DFT results

| Compound | Space group | Method | Debye temperature from elastic constants [K] | expt. |
|---|---|---|---|---|
| RbAg3Te2 | P-3m1 | PBEsol | 123.8 | - |
| Cd2KRbP2 | P-3m1 | PBEsol | 249.4 | - |
| Ag2Ti | P6/mmm | r2SCAN | 279.1 | - |
| Ni2Nb | P6/mmm | PBEsol | 322.4 | - |
| Al2InScN4 | P2/m | r2SCAN | 800.4 | - |
| Al2Ga3La | P-3m1 | PBEsol | 326.5 | - |
| ZnAgLiSiSe4 | I-4 | HISS+SOC | 244.8 | - |
| GeSi4C | Imm2 | PET-OMat-S (machine-learned potential) | 577.8 | - |
| In4PtIrSr2 | Amm2 | PBEsol | 213.7 | - |
| Pb2AgYS4 | P2/m | LDA | 246.3 | - |
| In2Ga4PAs5 | Pmm2 | PET-MAD-S 1.6 (machine-learned potential) | 299.8 | - |
| MoP | P-6m2 | r2SCAN | 607.3 | Debye temperature = 573 K (hexagonal WC-type, single crystal, calorimetric, specific heat) |
| Mg2ZrLi | P4/mmm | PBEsol | 321.9 | - |
| CuNiZr4 | Cmmm | PBEsol | 319.4 | - |
| BeZnGe2As4 | I-4 | PBEsol | 358.5 | - |
| TlIn4Cl2Br3 | C2/m | PET-MAD-S 1.6 (machine-learned potential) | 97.93 | - |